Simulation summary

With DFT-HSE06, we obtain for TlPaOS$_{2}$ (P4/mmm, #123) a computed band gap of 2.30 eV.

Calculations on Sr(NH$_{3}$)$_{2}$Cl$_{2}$ (C2/m, #12) with DFT-HSE06 yield a computed band gap of 6.39 eV.

Calculations on Cs$_{4}$Pb$_{3}$F$_{10}$ (I4/mmm, #139) with DFT-HSE06 yield a computed band gap of 4.07 eV.

With DFT-HSE06, we obtain for Ta$_{2}$WS$_{6}$ (C2/m, #12) a computed band gap of 0.00 eV.

With GW (G0W0 from r2SCAN), we obtain for Mg2TeSe (I-42d) a computed band gap of 4.10 eV.

Calculations on MnPt$_{5}$Cu$_{2}$ (I4/mmm, #139) with DFT-r2SCAN yield a computed band gap of 0.00 eV.

With DFT-r2SCAN, we obtain for Pt$_{9}$AgIn$_{2}$ (P4/mmm, #123) a computed band gap of 0.00 eV.

With DFT-HSE06, we obtain for AgUNbO6 (P-31c) a computed band gap of 2.87 eV.

Calculations on Cs$_{3}$Ca$_{2}$PuCl$_{9}$ (P$\bar{3}$m1, #164) with DFT-HSE06 yield a computed band gap of 1.70 eV.

With DFT-HSE06, we obtain for bismuth tantalate (Pnc2, #30) a computed band gap of 4.49 eV. Measurements on BiTaO4 (P-1) find a band gap of 2.77 eV (powder, UV-visible diffuse reflectance).

With r2SCAN+rVV10, we obtain for CaTmInCl6 (P-31c) (remark: 4f levels left out) a computed band gap of 3.91 eV.

With DFT-HSE06, we obtain for zinc tungstate (C2/c, #15) a computed band gap of 4.70 eV.

Calculations on C$_{8}$H$_{10}$ClN$_{3}$O (P$\bar{1}$, #2) with DFT-HSE06 yield a computed band gap of 3.70 eV.

With DFT-HSE06, we obtain for Ca$_{2}$Co$_{2}$GeC (Immm, #71) a computed band gap of 0.00 eV.

With DFT-HSE06, we obtain for NaTl$_{2}$AlBr$_{6}$ (P$\bar{3}$m1, #164) a computed band gap of 4.35 eV.

Calculations on CeCuOSe (P4/nmm, #129) with DFT-r2SCAN yield a computed band gap of 0.29 eV.

Calculations on Rb2AgRhF6 (Fm-3m) with DFT-HSE06 yield a computed band gap of 3.80 eV.

With DFT-HSE06, we obtain for zirconium monobromide (R$\bar{3}$m, #166) a computed band gap of 0.00 eV.

Calculations on BaEuCu$_{2}$Sb$_{2}$ (P$\bar{3}$m1, #164) with r2SCAN+rVV10 yield a computed band gap of 0.00 eV.

Calculations on Sc3SeI4Cl3 (P3m1) with DFT-HSE06 yield a computed band gap of 2.71 eV.

Calculations on Na$_{3}$AcNp$_{2}$Te$_{6}$ (C2/m, #12) with DFT-HSE06 yield a computed band gap of 1.40 eV.

With DFT-r2SCAN, we obtain for ZrRh$_{3}$B (Pm$\bar{3}$m, #221) a computed band gap of 0.00 eV.

Calculations on PbZrO3 (Amm2) with GW (G0W0 from r2SCAN) yield a computed band gap of 3.99 eV.

Calculations on MgBe$_{2}$N$_{2}$ (P$\bar{3}$m1, #164) with DFT-HSE06 yield a computed band gap of 5.40 eV.

With DFT-HSE06, we obtain for C$_{14}$H$_{16}$N$_{2}$OPd (P$\bar{1}$, #2) a computed band gap of 2.92 eV.

Calculations on calcium stannate (P2$_{1}$/c, #14) with DFT-HSE06 yield a computed band gap of 4.24 eV. As measured, CaSnO3 (perovskite, Pnma) has an optical gap of 4.44 eV.

Calculations on Fe$_{3}$Pt$_{6}$Cu (P2$_{1}$/m, #11) with DFT-r2SCAN yield a computed band gap of 0.00 eV.

Calculations on Rb$_{3}$Cr(OH)$_{6}$ (R$\bar{3}$c, #167) with DFT-HSE06 yield a computed band gap of 4.42 eV.

Calculations on Tl$_{3}$Fe$_{2}$Br$_{8}$ (P1, #1) with DFT-HSE06 yield a computed band gap of 1.70 eV.

Calculations on Cu$_{2}$PdSnSe$_{4}$ (I$\bar{4}$2m, #121) with DFT-HSE06 yield a computed band gap of 0.00 eV.

With DFT-HSE06, we obtain for Ba$_{2}$SnTe$_{2}$F$_{2}$ (P$\bar{4}$m2, #115) a computed band gap of 1.49 eV.

Calculations on La$_{4}$CoInTe (Cmcm, #63) with DFT-r2SCAN yield a computed band gap of 0.00 eV.